Computed values

fluorite-type cobalt disilicide (Fm-3m, no. 225) by DFT-LDA => B0 204 GPa [experiment: CoSi2 (Fm-3m): bulk modulus 158 GPa (298 K, 660 Å film on Si(100), from fitted C11 and C12, Brillouin scattering)]
α-germanium monoselenide by DFT-LDA => volume 21.6 A^3/atom [experiment: volume 22.91 Å³/atom (diffraction)]
AuCuGa4 (Pmn21, no. 31) by DFT (PBEsol) => formation energy from the elements -0.14 eV/atom
lanthanum tantalate (P2/c, no. 13), +1% axial strain in the [001] direction by PBE0 => calculated lowest direct band-gap energy E_dir 6.573 eV
Ba3Ti2SnO9 (Pmm2, no. 25), +1.5% axial strain in the [010] direction by DFT (PBEsol) => calculated VBM–CBM gap 2.28 eV
AgCrS2 (R3m), -0.75% uniaxial strain along [1-100] by SevenNet-0 (machine-learned potential) => volume 18.5 A^3/atom [experiment: unstrained AgCrS2 (R3m): volume 17.93 Å³/atom (4 K, diffraction)]
Sc5AlN6 (P31m, no. 157) by SevenNet-l3i5 (machine-learned potential) => formation energy from the elements -1.70 eV/atom
rhombohedral barium titanium oxide, biaxially strained by -2% in the (0001) plane by DFT (PBE) => strain along the (0001) plane normal 0.569 %
gallium(III) phosphide (Fm-3m, no. 225), fixed InP cell by PBEsol+D3 => density of states N(E) averaged over approximately EF ± 0.2 eV 0.651 states/eV per atom, average Fermi velocity 7.540 10⁵ m/s
Ga7P3Sb4 (R3m), -1% uniaxial strain along [0001] by PET-OMat-S (machine-learned potential) => elastic strain energy 0.914 meV atom⁻¹, uniaxial stress (+ tensile, − compressive) -1.097 GPa
ordered Hg0.5Zn0.5S (P63mc, no. 186) by DFT (PBEsol) => B0 67 GPa
ordered Sc0.5Al0.5N (C2/m, no. 12) by DFT (PBE) => formation energy from the elements -1.43 eV/atom
CsCl-type rubidium chloride, biaxially strained by +2% in the (111) plane by HSE06 hybrid DFT => calculated lowest direct band-gap energy E_dir 6.075 eV [experiment: unstrained RbCl (Fm-3m): band gap 8.3 eV]
ordered Ta0.5Nb0.5Mo0.5W0.5N2 (Pmm2, no. 25) by rSCAN => density of states N(E) averaged over approximately EF ± 0.2 eV 0.385 states/eV per atom
Zn3SeTe2 (I-4m2, no. 119), +2.4% axial strain in the [001] direction by DFT-LDA => CBM effective mass 0.07 m₀
A15 Nb3Pt (Pm-3n, no. 223), pressurized to 6 GPa by PET-OMat-S (machine-learned potential) => min. optical phonon freq. at Γ (imag. as negative) 108.9 cm^-1